WC-type MoN [P-6m2, no. 187], ε_biax = -3% in the (0001) plane by GGA-PBEsol => lowest optical-branch frequency at the BZ center (negative for an imaginary mode) 537.5 cm^-1
fergusonite NbO4Y [C2/c, no. 15], +2.25% uniaxial deformation along [001], cell otherwise fixed by HSE06@PBE => calculated Eg 5.58 eV [observed: unstrained NbO4Y (C2/c): band gap = 4.1 eV]
HSi [P-3m1, no. 164], ε_biax = -3% in the (0001) plane by r²SCAN => calculated Eg 2.12 eV
BiCaLa [I4/mmm, no. 139] by SevenNet-0 (machine-learned potential) => modulus of rigidity (Hill average) 12.55 GPa, Hill-averaged Young's modulus 33.37 GPa, single-crystal elastic constant C11 40.20 GPa, single-crystal elastic constant C12 25.60 GPa, single-crystal elastic constant C13 26.44 GPa, single-crystal elastic constant C33 62.70 GPa
C5Si3, two-dimensional structure, biaxially strained in plane by +0.8% by GGA-PBE (remark: doubtful) => IP 4.88 eV
S2Ti [Pca2_1, no. 29] by LDA (remark: doubtful: the gap is so narrow that the bands may be inverted) => mh* (harmonic average over directions) 0.474 m0
Au7Rb4Sn2 [R-3m, no. 166], +0.75% uniaxial strain parallel to [0001] by r²SCAN => mean atomic volume 30.5 A^3/atom [observed: unstrained Au7Rb4Sn2 (R-3m): volume = 29.88 Å³/atom (diffraction)]
TeY [P-6m2, no. 187], ε_biax = +2.25% in the (0001) plane by GGA-PBEsol => lowest optical-branch frequency at the BZ center (negative for an imaginary mode) 156.2 cm^-1
Cs3Sb [Fm-3m, no. 225], external pressure of 2 GPa by r2SCAN+D3(BJ)-ATM => static relative permittivity 13.5
Zr5Si3 [P63/mcm], on the lattice of Ta5Si3 by LDA => calculated Eg 0.00 eV [observed: unstrained Zr5Si3 (P63/mcm): band gap = 0 eV (a metal, no gap)]
WSSe [Cm] by PET-MAD-S 1.6+D3(BJ) (machine-learned potential) => mean atomic volume 19.4 A^3/atom
Bi2Se3, two-dimensional structure by GGA-PBEsol => E_vac − E_CBM 5.12 eV
MoS4Sn [P-6m2, no. 187], +4.5% uniaxial deformation along [0001], cell otherwise fixed by PBE+D3(BJ) => E_strained − E_unstrained 4.355 meV per atom, axial stress under uniaxial loading (tensile positive) 1.548 GPa
InGa3Al2N6 [R3], -3% biaxial strain in the (0001) plane by HSE06@PBE => calculated Eg 3.48 eV
chalcopyrite As2SnZn by rSCAN => calculated Eg 0.33 eV [observed: band gap = 0.75 eV]
BrClRb2 [P4mm, no. 99] by PET-MAD-S 1.6 (machine-learned potential) => formation energy from the elements -2.14 eV/atom
Au2CoNiSn4 [C2/m, no. 12], ε_biax = -3% in the (001) plane by r²SCAN => lattice parameter along the a axis 12.36 Å, length of lattice vector b 3.997 Å, c-axis lattice parameter 7.310 Å, D_calc 10.78 g/cm³, avg. NN distance rNN 2.573 Å, minimum first-shell coordination distance d_min of Co 2.562 Å
MoCrO3S3 [Pm] by PET-OMAD-S+D3(BJ) (machine-learned potential) => B0 12 GPa
AsGa by GGA-PBEsol => lattice parameter along the a axis 5.660 Å, D_calc 5.298 g/cm³, avg. NN distance rNN 2.451 Å [observed: a = 5.65 Å (unstrained), density = 5.3 g/cm³ (zincblende, 300 K)]
GaIn3N4 [Pm, no. 6], ε_biax = +2% in the (001) plane by GGA-PBEsol => E_strained − E_unstrained 8.297 meV per atom, mean in-plane stress σ∥ (positive = tensile) 4.709 GPa
PtRu7 [P4/mmm, no. 123] by PET-OMat-S (machine-learned potential) => mean atomic volume 14.5 A^3/atom
O6ReW [P4/mmm, no. 123] by GGA-PBE => B0 238 GPa
CaO6SrZr2 [Fm-3m, no. 225] by GGA-PBE => average electron effective mass 0.52 m0
InN4ScY2 [I4/mmm, no. 139] by SevenNet-l3i5 (machine-learned potential) => mean atomic volume 13.7 A^3/atom
Ge2Ta [I4/mmm, no. 139] by PET-OMat-S (machine-learned potential) => mean atomic volume 16.5 A^3/atom [observed: Ge2Ta (P6222): volume = 15.79 Å³/atom (diffraction)]
GaScAl2O6 [R3], +2% biaxial strain in the (0001) plane, other dimensions held by LDA => calculated lowest direct band-gap energy E_dir 4.054 eV
O4SiTi [Cmmm, no. 65] by r²SCAN => mh* (harmonic average over directions) 1.809 m0
Cd3S4Zn [Cm, no. 8] by rev-vdW-DF2 => calculated Eg 1.19 eV
BiSb3Se6, two-dimensional structure by GLLB-SC (remark: doubtful) => mh* (harmonic average over directions) 1.056 m0
CaF4Pb [R-3m, no. 166] by WC (remark: without LO-TO splitting) => top zone-centre optical mode 331 cm^-1
Cu2GaAlO4 [C2/m] by GGA-PBEsol => average electron effective mass 0.51 m0
C3N3NbTi5 [P3m1, no. 156] by GGA-PBE => calculated Eg 0.00 eV